r2SCAN run on AgIn₃As₂Se₂ (P4̄m2) finished: mass density = 5.572 g/cm^3, mean NN distance = 2.637 angstrom, lattice parameter a = 4.289 angstrom, unit cell dimension c = 12.32 angstrom, mean distance between the indium site and the 4 closest atoms = 2.636 angstrom
r2SCAN run on Rh₃Pd₂PtO₆ (C2/m) finished: mass density = 9.387 g/cm^3, mean NN distance = 2.003 angstrom, lattice parameter a = 5.238 angstrom, b-axis lattice constant = 9.074 angstrom, unit cell dimension c = 6.296 angstrom, angle between the a and c axes of the conventional cell = 106.1 deg
HSE06+D3 run on HgAlSBr (P3m1) finished: mass density = 4.919 g/cm^3, mean NN distance = 2.605 angstrom, lattice parameter a = 3.656 angstrom, unit cell dimension c = 9.900 angstrom, average Br-site bond length (first coordination sphere) = 2.225 angstrom
HSE06 run on ordered La₂Se₂.₅S₀.₅ (Pm) finished: mass density = 5.462 g/cm^3, mean NN distance = 2.921 angstrom, lattice parameter a = 8.212 angstrom, b-axis lattice constant = 4.263 angstrom, unit cell dimension c = 8.548 angstrom, angle between the a and c axes of the conventional cell = 93.60 deg
r2SCAN run on AgCdGaSe₃ (Cm) finished: mass density = 5.556 g/cm^3, mean NN distance = 2.481 angstrom, lattice parameter a = 13.92 angstrom, b-axis lattice constant = 4.112 angstrom, unit cell dimension c = 6.118 angstrom, angle between the a and c axes of the conventional cell = 115.9 deg
r2SCAN run on LiPbSb (F4̄3m) finished: mass density = 5.846 g/cm^3, mean NN distance = 3.141 angstrom, lattice parameter a = 7.254 angstrom, mean distance between the lead site and the 4 closest atoms = 3.141 angstrom
r2SCAN run on wurtzite GaP (P63mc) finished: mass density = 4.128 g/cm^3, mean NN distance = 2.358 angstrom, lattice parameter a = 3.842 angstrom, unit cell dimension c = 6.337 angstrom, minimum nearest-neighbour distance for Ga = 2.358 angstrom [measured: GaP (F-43m): density 4.14 g/cm³; GaP (P63mc): a = 3.842, c = 6.335 Å (nanostructure, synchrotron X-ray diffraction)]
HSE06 run on Lu₂S₂Te (Immm) finished: mass density = 6.292 g/cm^3, mean NN distance = 2.744 angstrom, lattice parameter a = 4.098 angstrom, b-axis lattice constant = 5.273 angstrom, unit cell dimension c = 13.23 angstrom, mean distance between the lutetium site and the 6 closest atoms = 2.791 angstrom
r2SCAN run on Mg₂ZnP₂ (P3m1) finished: mass density = 3.194 g/cm^3, mean NN distance = 2.518 angstrom, lattice parameter a = 4.014 angstrom, unit cell dimension c = 6.555 angstrom, mean distance between the phosphorus site and the 7 closest atoms = 2.625 angstrom
r2SCAN run on Lu₃InC₂F₄ (Cm) finished: mass density = 8.891 g/cm^3, mean NN distance = 2.270 angstrom, b-axis lattice constant = 3.595 angstrom, unit cell dimension c = 6.207 angstrom, angle between the a and c axes of the conventional cell = 116.4 deg, mean distance between the indium site and the 6 closest atoms = 2.486 angstrom
r2SCAN run on ordered Sr₀.₅Ca₀.₅PbO₃ (Pmc2₁) finished: mass density = 7.448 g/cm^3, mean NN distance = 2.221 angstrom, lattice parameter a = 8.271 angstrom, b-axis lattice constant = 5.763 angstrom, unit cell dimension c = 5.969 angstrom, mean distance between the lead site and the 6 closest atoms = 2.179 angstrom
r2SCAN run on Nb₂CuRh (C2/m) finished: mass density = 9.628 g/cm^3, mean NN distance = 2.742 angstrom, lattice parameter a = 9.690 angstrom, b-axis lattice constant = 5.529 angstrom, unit cell dimension c = 7.601 angstrom, angle between the a and c axes of the conventional cell = 116.5 deg